Computed values

Calculations on SnSi4C5 (space group P3m1) (+1% biaxial strain in the (11-20) plane) with MACE-MPA-0+D3(BJ) (machine-learned potential) yield a volume per atom of 11.6 Å³ per atom. Calculations on BaCaV2O6 (space group P-6m2) with GGA-PBE yield a volume per atom of 13.1 Å³ per atom. Calculations on TiHfCN (space group I-4m2) with GGA-PBEsol yield a volume per atom of 10.8 Å³ per atom. Calculations on InNaO (space group P4/mmm) with SevenNet-l3i5 (machine-learned potential) yield a volume per atom of 16.5 Å³ per atom. With PBE+D3(BJ), we obtain for WSSe (space group P-6m2) (P-6m2 order with 30% unlike pairs) a volume per atom of 18.6 Å³ per atom. Calculations on ordered ScIn0.5Al0.5O3 (space group R3) with r²SCAN yield a volume per atom of 11.1 Å³ per atom. Calculations on Sc4Te2Se (space group R-3m) with GGA-PBEsol yield a volume per atom of 23.5 Å³ per atom. When unstrained AlTaO4 (C2/m) is measured, the volume is 11.73 Å³/atom (diffraction). With GGA-PBEsol, we obtain for aluminum tantalate (AlTaO4) (space group Cmc2_1) (under biaxial strain of -1.5% in the (001) plane) a volume per atom of 11.7 Å³ per atom. Calculations on ZrNbN2 (space group P-6m2) (under biaxial strain of +1.5% in the (0001) plane) with GGA-PBE yield a volume per atom of 11.6 Å³ per atom. Calculations on TlAuAs2 (space group P4/mmm) with GGA-PBE yield a volume per atom of 23.8 Å³ per atom. Calculations on ordered GaP0.4As0.6 (space group Imm2) (-1% strain applied along the [010] axis) with GGA-PBEsol yield a volume per atom of 21.5 Å³ per atom. With r²SCAN, we obtain for cubic sodium bismuthide a volume per atom of 27.5 Å³ per atom. With DFT-LDA, we obtain for GaAlNP (space group Cm) (under biaxial strain of -3% in the (010) plane) a volume per atom of 14.3 Å³ per atom. With PET-OMat-S (machine-learned potential), we obtain for NbCr4MoC6 (space group P-6m2) a volume per atom of 9.2 Å³ per atom. Calculations on Pb2TeSeO6 (space group Pm) (-1% strain applied along the [010] axis) with GGA-PBEsol yield a volume per atom of 16.1 Å³ per atom. Calculations on CuFeRh2F12 (space group P-1) with GGA-PBE yield a volume per atom of 12.9 Å³ per atom. Calculations on cubic double perovskite strontium aluminum tantalate with MACE-MPA-0 (machine-learned potential) yield a volume per atom of 12.1 Å³ per atom. Calculations on RuAl2 (space group I4/mmm) (-1.5% uniaxial strain along [100]) with GGA-PBE yield a volume per atom of 14.0 Å³ per atom. Calculations on ordered In0.4Ga0.4Al0.2P (space group C2) (ordered, space group C2) with GFN1-xTB (tight binding) yield a volume per atom of 23.5 Å³ per atom. In experiments on unstrained SrTiO3 (I4/mcm), the volume is 11.84 Å³/atom (diffraction). With GGA-PBEsol, we obtain for tetragonal STO (-1% strain applied along the [001] axis) a volume per atom of 11.7 Å³ per atom. With CHGNet 0.3.0 (machine-learned potential), we obtain for ZnB2CSi (space group Pmn2_1) (+2.4% strain applied along the [100] axis) (remark: doubtful: it relaxed to a cell whose proportions differ from the given one's by over 8%) a volume per atom of 13.2 Å³ per atom. Calculations on ordered Sb2Te0.5Se0.5 (space group P-3m1) with PET-OMat-S (machine-learned potential) yield a volume per atom of 30.7 Å³ per atom. Calculations on SnCO4 (space group I-4) (under biaxial strain of +1.2% in the (001) plane) with PET-OMAD-S (machine-learned potential) yield a volume per atom of 12.5 Å³ per atom. In the lab, unstrained InTe (Fm-3m) shows a volume of 29.22 Å³/atom (diffraction). With PBEsol+D3(BJ), we obtain for indium monotelluride (InTe) (space group P6_3/mmc) (under biaxial strain of -2.4% in the (0001) plane) a volume per atom of 32.1 Å³ per atom.